Computed values

Within DFT (PBEsol), B4Sb3P (P-43m) is found to have a volume per atom of 16.1 Å³ per atom. Within DFT-LDA, a sheet of HfZrVSe6 (remark: doubtful: it includes the strain energy of another functional's geometry) is found to have an alloy formation energy referenced to the corresponding Hf2VSe6 and Zr2VSe6 sheets of -0.152 meV atom⁻¹. Within DFT (PBEsol), the (110) facet of Fe3Si (triiron silicide) (Fm-3m) (7.9 Å thick film) is found to have an E_surf of 2.60 J/m^2. Within DFT (PBEsol), Se substituting for Cl in CsKHCl (P4mm) (1 in 8) is found to have a substitution energy E_sub of 3.02 eV. an InAlPSb(11-20) slab (R3m) (10.7 Å thick film) was studied in HSE06@PBE, where its E_vac − E_VBM equals 5.33 eV. SnNbVS6 (Cm) was studied in PBE+D3(BJ), where its electronic density of states near the Fermi level (within about 0.4 eV) equals 0.458 states/eV per atom, its spin polarization around the Fermi energy equals 17.21 % and its maximum local spin moment equals 0.748 μ_B. Zr at the Sc position in ScTaO4 (scandium tantalate) (Pnc2) (1 in every 4 substituted) was studied in DFT (PBEsol), where its unit-cell parameter a equals 5.149 Å, its b lattice parameter equals 4.746 Å, its unit-cell edge length c equals 5.704 Å, its ⟨d⟩ from the doped site to its 6 NNs equals 2.098 Å and its relative variation of the volume per atom equals 0.612 %. A neutral missing O atom (site 3 of 3) in CaV2O6 (calcium metavanadate) (C2/m) (27-atom supercell) was studied in DFT (PBE), where its net μ_spin per cell equals 2 μ_B. Within DFT (PBEsol), a Hf3AlN(110) slab (Cmcm) (6.3 Å thick film) is found to have an E_surf of 2.42 J/m^2. Neutral Sb on the In site (site 4 of 4) in In4GaAlSb6 (Pm) (vs. pure elements, 24 atoms/cell) was studied in r2SCAN meta-GGA (remark: doubtful), where its formation energy equals 1.66 eV. Within r2SCAN meta-GGA, a Heusler VMn2Al(110) slab (6.1 Å thick film) (remark: doubtful) is found to have a net spin moment of 1.00 μ_B/atom. Within MACE-MPA-0+D3(BJ) (machine-learned potential), Zn at the Al position (site 5 of 6) in Al2AsP (P3m1) (1 in every 18 substituted) is found to have a substitution energy E_sub of 1.11 eV. Experimentally, HfSi (Pnma) has a volume of 16.97 Å³/atom (diffraction). FeB-type hafnium monosilicide was studied in DFT (PBE), where its volume per atom equals 17.2 Å³ per atom. Mn at the Ga position (site 1 of 4) in InGa2N3 (P3m1) (1 in every 12 substituted) was studied in DFT-LDA (remark: doubtful: the moment doesn't fit the electron count, so bands are partly filled on this k-mesh), where its net μ_spin per cell equals 3.875 μ_B and its maximum local spin moment equals 3.275 μ_B. Within DFT (PBEsol), a neutral O vacancy in NiO (Fm-3m) (32-atom cell, O-rich) (remark: doubtful) is found to have a formation energy of 1.59 eV. The neutral Se self-interstitial in PbSnSe2 (R-3m) (28-atom supercell) was studied in vdW-DF-cx, where its calculated energy gap between occupied and unoccupied states equals 0.065 eV. Within rev-vdW-DF2, I at the Te position in Hf2S2SeTe (P3m1) (1 in every 4 substituted) is found to have an electronic density of states near the Fermi level (within about 0.4 eV) of 0.297 states/eV per atom. The (100) surface of Ta5VC6 (C2/m) (13.2 Å film) was studied in DFT (PBE) (remark: doubtful: it includes the strain energy of another functional's geometry), where its E_surf equals 1.33 J/m^2. Within PBE+D3(BJ), FeS (ferrous sulfide) (P4/nmm) is found to have an electronic density of states near the Fermi level (within about 0.2 eV) of 0.522 states/eV per atom and a mean Fermi velocity ⟨vF⟩ of 3.109 10⁵ m/s. Within DFT-LDA, a rutile hafnia(110) slab (13.5 Å thick film) is found to have an E_vac − E_VBM of 7.66 eV. Experiment gives GaP (F-43m) an ionisation energy of 6.05 eV. Within PBE+D3(BJ), a wurtzite gallium(III) phosphide(10-10) slab (6.7 Å thick film) is found to have an E_vac − E_VBM of 5.31 eV. a rutile-type iridium dioxide(100) slab (11.4 Å thick film) was studied in r²SCAN+D3(BJ), where its workfunction equals 6.14 eV. Cs2HfF6 (cesium hexafluorohafnate) (P-3) was studied in HSE06@PBE, where its calculated largest gap near EF equals 9.795 eV and its calculated energy gap between occupied and unoccupied states equals 9.795 eV. Within PET-MAD-S 1.6 (machine-learned potential), a LaVN2F2(110) slab (Imma) (10.7 Å thick film) is found to have an E_surf of 0.69 J/m^2.